DFT results

Compound	Symmetry	System	experiment	Theory	Result
Y₂HgS₄	Fd3̄m, cubic	temperature: 300	-	Boltzmann equation in r2SCAN	orientationally averaged κ_lat at 300 K from r2SCAN 1.7 W/m·K
BeGeN₂	I4̄2d, tetragonal	-	-	r2SCAN	magnetic moment 0.00 μB/atom
KSnAsTe	Pca21	-	-	at 0 K, r2SCAN	max. clamped EO coefficient rij 5.97 pm/V; maximum clamped electro-optic figure of merit n³r 114.7 pm/V; constant-strain n³r normalised by the permittivity along the field for the most favourable direction 11.62 pm/V
Pd₂ZrTe₂	I4̄2d, tetragonal	-	-	HSE06	computed Eg (direct) 0.88 eV
SrHf₂Se₄	P2/m, monoclinic	-	-	r2SCAN+rVV10	density 7.04 g/cm3; energy relative to competing phases 76 meV/atom; atomisation energy per atom 5.39 eV per atom; density of states at the Fermi energy 0.38 per eV per atom
copper gallium telluride	C222, orthorhombic	-	CuGaTe2 (chalcopyrite, I-42d): band gap 1.23 eV	HSE06	computed Eg (direct) 1.15 eV
ThNBr	P4/nmm	-	-	HSE06	computed band gap 3.58 eV
RbMgSb	P4/nmm, tetragonal	-	-	r2SCAN+rVV10	formation enthalpy -0.73 eV per atom
KNa(NO2)2	Fddd	-	-	HSE06	computed band gap 4.51 eV
Rh2NbSn	I4/mmm	-	-	r2SCAN, from the Fermi surface	average plasma frequency 3.68 eV
Nb₂SeSI₂	Imm2, orthorhombic	-	-	r2SCAN+rVV10	mean atomic volume 25.9 Å3/atom
Sc₄Fe₇Ge₆	Im3̄m, cubic	-	-	r2SCAN	mean atomic volume 14.8 Å3/atom
YGaGeO5	Pbam	-	-	r2SCAN	density 5.86 g/cm3; energy relative to competing phases 10 meV/atom; atomisation energy per atom 5.73 eV per atom
NbMoB4	P6/mmm	-	-	r2SCAN	density 7.16 g/cm3; energy relative to competing phases 92 meV/atom; atomisation energy per atom 6.65 eV per atom; density of states at the Fermi energy 0.39 per eV per atom
CsCl-type CsH	Pm-3m	carriers: holes	-	a thermal average over PBEsol's bands (fitted to HSE06's)	conductivity effective mass of holes from the HSE06 band structure 0.554 m_e
Ca3(SeO3)2Cl2	C2/m	-	-	DD-r2SCANH with spin-orbit coupling	smallest vertical gap relative to the band gap Eg, both from DD-r2SCANH 0.07 eV
TlPbBr2Cl	Cmcm	-	-	r2SCAN	optical permittivity ε_opt 4.71
K2HfAs6O12	P21/c	-	-	r2SCAN	mean atomic volume 19.4 Å3/atom
TeO2	P-421m	-	TeO2 (alpha-TeO2 (paratellurite), P41212): smallest direct gap 3.79 eV (powder, diffuse reflectance spectroscopy)	HSE06	computed Eg (direct) 5.02 eV
LaThPt₂Si₂	P6̄m2, hexagonal	-	-	PBEsol with the coupling to phonons	Sommerfeld coefficient 22.09 mJ/(mol K²)
Ni₃In₂S₂ shandite	-	-	-	r2SCAN+rVV10, from the optical spectrum	plasma frequency of the conduction electrons 3.32 eV
Na₂MgGeS₄	Pc, monoclinic	-	-	r2SCAN+rVV10	K0 27 GPa
ZnSiB₂O₆	P2, monoclinic	-	-	r2SCAN	magnetic moment 0.00 μB/atom
MgFeB₄	Cmmm, orthorhombic	-	-	r2SCAN	density 4.03 g/cm3; atomisation energy per atom 5.40 eV per atom; density of states at the Fermi energy 0.018 per eV per atom